GaPt3Ge5 (No. 31) was studied in r2SCAN meta-GGA, where its volume equals 18 Å³/atom.

Zn8B12O25 (No. 215) was studied in r2SCAN+rVV10, where its volume equals 9 Å³/atom.

Within r2SCAN meta-GGA, SrSiAs2 (I-42d) is found to have a volume of 25 Å³/atom.

MnFe3 (P4/mmm) was studied in r2SCAN meta-GGA, where its volume equals 12 Å³/atom.

Within DFT (PBEsol), CsSc3Zr2N6 (P-3m1) is found to have a volume of 13 Å³/atom.

Ru8Ag8O27 (No. 115) was studied in r2SCAN+U, where its volume equals 12 Å³/atom.

In the lab, AlN (P63mc) shows a volume of 10.43 Å³/atom (diffraction). Within r2SCAN meta-GGA, AlN (No. 136) is found to have a volume of 11 Å³/atom.

Within r2SCAN+rVV10, CuAlI4 (I-4) is found to have a volume of 35 Å³/atom.

Within r2SCAN meta-GGA, PdHf3Sb7 (No. 62) is found to have a volume of 23 Å³/atom.

ZrThO4 (No. 13) was studied in r2SCAN0, where its volume equals 13 Å³/atom.

Within r2SCAN meta-GGA, ZnHg15Ag8GdB7Se32 (No. 81) is found to have a volume of 25 Å³/atom.

Within r2SCAN meta-GGA, Mn3Ta7O20 (Cmmm) is found to have a volume of 12 Å³/atom.

Within r2SCAN+rVV10, KSc24Te27 (C2/m) is found to have a volume of 27 Å³/atom.

Ca16TlSi7O31F (No. 6) was studied in PBE0, where its volume equals 14 Å³/atom.

Within r2SCAN meta-GGA, GaLu5Te4 (No. 87) is found to have a volume of 27 Å³/atom.

Within r2SCAN+rVV10, Sn3Co2Te3 (No. 155) is found to have a volume of 23 Å³/atom.

Ba2O4H2 (No. 12) was studied in r2SCAN meta-GGA, where its volume equals 15 Å³/atom.

In2IBr (No. 38) was studied in r2SCAN+rVV10, where its volume equals 34 Å³/atom.

Bi12Ir4Ba (No. 204) was studied in r2SCAN meta-GGA, where its volume equals 28 Å³/atom.

In experiments on HfO2 (P21/c), the volume is 11.53 Å³/atom (diffraction). HfO2 (No. 205) was studied in r2SCAN meta-GGA, where its volume equals 11 Å³/atom.

CuLiNa14Si16O16N16 (No. 1) was studied in r2SCAN meta-GGA, where its volume equals 11 Å³/atom.

In the lab, MgSiP2 (I-42d) shows a volume of 20.65 Å³/atom (diffraction). MgSiP2 (No. 115) was studied in r2SCAN meta-GGA, where its volume equals 21 Å³/atom.

Sn3Hf2O10 (No. 31) was studied in HSE06 hybrid DFT, where its volume equals 12 Å³/atom.

Within r2SCAN+rVV10, Hg3TeS2 (No. 9) is found to have a volume of 28 Å³/atom.

Within r2SCAN meta-GGA, Ca16NiS15 (Im-3m) is found to have a volume of 23 Å³/atom.

Within r2SCAN+rVV10, Sn2PbGeTe4 (No. 160) is found to have a volume of 31 Å³/atom.

BaSr2As2O8 (No. 166) was studied in r2SCAN meta-GGA, where its volume equals 14 Å³/atom.

In the lab, Pt3Sc (Pm-3m) shows a volume of 15.45 Å³/atom (diffraction). Within revTPSS, Cu3Au-type Pt3Sc is found to have a volume of 15 Å³/atom.

Zn8Ni3Ca (No. 5) was studied in r2SCAN meta-GGA, where its volume equals 14 Å³/atom.

Measurements on In2CdS4 (Fd-3m) find a volume of 22.48 Å³/atom (diffraction). Within r2SCAN meta-GGA, spinel In2CdS4 is found to have a volume of 23 Å³/atom.

PtNaAsS2 (No. 36) was studied in rev-vdW-DF2, where its volume equals 21 Å³/atom.

PaON (No. 62) was studied in optB86b-vdW, where its volume equals 13 Å³/atom.